DFT results

Ta3Al2C3Si2 (#160)
functional: PBE
DOS near E_F (about ±0.2 eV): 0.229 states/eV per atom

Cu2AlGaSe4 (P-3m1)
functional: SevenNet-0 (machine-learned potential)
atomic volume: 23.1 Å^3/atom

Cd3S2Te (#156)
functional: PBEsol
formation energy from the elements: -0.50 eV/atom

Ga6AlAs6Sb (#8), -1.6% (001) biaxial strain
functional: HSE06@PBE
calculated electronic band gap: 1.07 eV

CoF2 (#136)
functional: PBE
atomic volume: 12.0 Å^3/atom
experiment: volume 11.68 Å³/atom (diffraction)

NiAgCo2 (#123)
functional: rSCAN
net magnetization: 1.12 μB per atom

HfZrNb2O8 (C222)
functional: AM05
remark: doubtful
DOS near E_F (about ±0.4 eV): 0.508 states/eV per atom

Ge (#194)
functional: PBE
DOS near E_F (about ±0.2 eV): 0.468 states/eV per atom

ZnGa2O4 spinel, uniaxial [111] strain of +1.2%
functional: HSE06@PBE
calculated direct band gap: 4.358 eV

LiInTe2 (P3m1)
functional: PBEsol
cell parameter a: 4.508 angstrom
c-axis length: 7.272 angstrom
ρ_calc: 4.892 g cm⁻³
mean NN distance: 2.712 angstrom
d_min(Te–first shell): 2.636 angstrom
maximum distance from Te to its first-shell neighbors: 2.898 angstrom
experiment: LiInTe2 (tetragonal, I-42d): density 4.87 g/cm³

HgSbTe2 (#187)
functional: PBE
formation energy from the elements: 0.09 eV/atom

Cd2MnO4 (#142)
functional: PBE+U
atomic volume: 11.9 Å^3/atom